Calculated properties

[r2SCAN] (11-20)-oriented CSi3 surface (R3m, No. 160), 5.1 Å thin film: work function = 5.2 eV
[rev-vdW-DF2] 4Hc-TaSe2, 2D sheet, 4-layer: work function = 5.6 eV; vs lab value: TaSe2 (P63/mmc): work function 5.5 eV (film, 4 layers, in-situ ultraviolet photoemission)
[PBEsol] WMoSi4 (C2/m), (100) surface, 3.9 Å film: work function = 4.5 eV
[PBE] (001)-oriented B31 RhGe surface, 6.5 Å thin film: work function = 4.5 eV
[PBEsol] NbWS4, P atom occupying a S lattice site (next to 1 Nb and 2 W) in a sheet, dopant: P, 4.17% (remark: doubtful): work function = 5.9 eV
[LDA] FeS, Li atom occupying a Fe lattice site in a sheet, dopant: Li, 5.56%: work function = 5.0 eV
[PBE+D3(BJ)] HfZr2SnSe8 (C2/m), sheet, 2 layers: work function = 5.6 eV
[PBE] (11-20)-oriented WSiC2 surface (P63mc, No. 186), 4.7 Å thin film: work function = 4.7 eV